Within PBEsol, La2OSe2 in P21/c, #14 (-1.6% (001) biaxial strain) is found to have a cell volume per atom of 23.4 Å³/atom. Hf2ZrO6 in Immm, #71 (under 6 GPa) was studied in r2SCAN, where its cell volume per atom equals 10.5 Å³/atom. SnGeO4 in I-4 was studied in r2SCAN, where its cell volume per atom equals 18.7 Å³/atom. When AgCl (Fm-3m) is measured, the volume is 21.33 Å³/atom (diffraction). silver chloride in P63/mmc, #194 was studied in r2SCAN, where its cell volume per atom equals 25.3 Å³/atom. SnGeS2Te2 in Pm, #6 (under 3 GPa) was studied in PBE+D3(BJ), where its cell volume per atom equals 22.7 Å³/atom. InGaAlP3 in Imm2, #44 (+1% (001) biaxial strain) was studied in GFN1-xTB (tight binding), where its cell volume per atom equals 23.3 Å³/atom. Measurements on unstrained InGaO3 (P63/mmc) find a volume of 11.42 Å³/atom (diffraction). Within PET-OMat-S (machine-learned potential), InGaO3 in R-3 (+0.5% uniaxial strain along [1-100]) is found to have a cell volume per atom of 11.6 Å³/atom. Within PET-OMat-S (machine-learned potential), PtNiCu2Al4 in Pmmm, #47 (-3% (001) biaxial strain) is found to have a cell volume per atom of 13.2 Å³/atom. ordered Ga0.5Al0.5P in P3m1, #156 (under 2 GPa) was studied in SevenNet-l3i5+D3(BJ) (machine-learned potential), where its cell volume per atom equals 19.8 Å³/atom. Hf2ZrS6 in P-3m1, #164 (+0.75% uniaxial deformation along [1-100]) was studied in r²SCAN+D3(BJ), where its cell volume per atom equals 22.6 Å³/atom. Within SevenNet-0 (machine-learned potential), CoMgF4 in Cmmm is found to have a cell volume per atom of 11.8 Å³/atom. Within MACE-MPA-0 (machine-learned potential), RbCaInP2 in P-4m2 (-2.4% biaxial strain in the (001) plane) is found to have a cell volume per atom of 33.3 Å³/atom. Ni2GaSb in Pmn21, #31 was studied in MACE-MPA-0 (machine-learned potential), where its cell volume per atom equals 15.5 Å³/atom. lithium scandium tetrafluoride in R-3m, #166 (under 2.5 GPa) was studied in PET-OMat-S (machine-learned potential), where its cell volume per atom equals 11.1 Å³/atom. FeCoPd in I4mm, #107 was studied in EAM (force field) (remark: doubtful: it relaxed to a cell whose proportions differ from the given one's by over 8%), where its cell volume per atom equals 12.6 Å³/atom. Within RPBE, Al2NP in P3m1, #156 (+2.4% (0001) biaxial strain) is found to have a cell volume per atom of 16.2 Å³/atom. Within SevenNet-0 (machine-learned potential), AuGaSeTe in R3m, #160 (-0.5% (0001) biaxial strain) is found to have a cell volume per atom of 28.6 Å³/atom. Experimentally, unstrained ZrN (Fm-3m) has a volume of 11.99 Å³/atom (diffraction). Within rev-vdW-DF2, rock-salt ZrN in Fm-3m (+0.75% uniaxial strain along [001]) is found to have a cell volume per atom of 12.2 Å³/atom. indium suboxide in Pn-3m, #224 was studied in LDA, where its cell volume per atom equals 21.0 Å³/atom. Within LDA, Ti2CO2 in I-4m2 (at 8 GPa) is found to have a cell volume per atom of 10.9 Å³/atom. Measurements on unstrained TbN (Fm-3m) find a volume of 15.01 Å³/atom (diffraction). NaCl-type terbium nitride (+1.6% uniaxial deformation along [111]) was studied in PBE, where its cell volume per atom equals 14.9 Å³/atom. PtPdNi2Si4 in Pm, #6 (+2% (010) biaxial strain) was studied in LDA, where its cell volume per atom equals 13.2 Å³/atom. Within CHGNet 0.3.0 (machine-learned potential), chalcopyrite MgSiAs2 in I-42d is found to have a cell volume per atom of 23.8 Å³/atom. AuGaO2 in P4/mmm, #123 was studied in r²SCAN+D3(BJ), where its cell volume per atom equals 13.0 Å³/atom. Within r2SCAN, Cs2Pd2PtS4 in Fmmm, #69 is found to have a cell volume per atom of 27.2 Å³/atom. HfZrNbN3 in P-3m1, #164 was studied in PBE, where its cell volume per atom equals 11.5 Å³/atom. Within PBE, IrMoO5 in Amm2, #38 (+1.5% (001) biaxial strain) is found to have a cell volume per atom of 13.5 Å³/atom. Within PBE, TiSnS4 in Imma, #74 (-0.5% uniaxial deformation along [010]) is found to have a cell volume per atom of 22.4 Å³/atom. Within SevenNet-l3i5 (machine-learned potential), InGaAl2O6 in R3 (R3 order with 25% unlike pairs) is found to have a cell volume per atom of 10.1 Å³/atom. Experimentally, MgSiO3 (P21/c) has a volume of 10.41 Å³/atom (diffraction). Within rigid-ion Morse (force field), clinoenstatite (magnesium metasilicate) in P21/c, #14 is found to have a cell volume per atom of 10.7 Å³/atom. Within PBE+D3(BJ), Na2AgSn in P63/mmc, #194 (+2.25% uniaxial deformation along [0001]) is found to have a cell volume per atom of 25.8 Å³/atom. Li2Ni2SbO6 in C2221 was studied in PBE+U, where its cell volume per atom equals 10.8 Å³/atom.